letovicite (N3H13S2O8): calculated and measured properties

Volume. In the lab it is 8.65 Å³/atom (293 K, diffraction). Calculations give 8.23 Å³/atom with r2SCAN+rVV10.

Density. Measurements give 1.831 g/cm³. Calculations give 1.92 g/cm³ with r2SCAN+rVV10.

Formation energy. In the lab it is -2207 kJ/mol, or -0.8798 eV/atom (formation enthalpy, 298 K). Calculations give -0.97 eV/atom with r2SCAN+rVV10.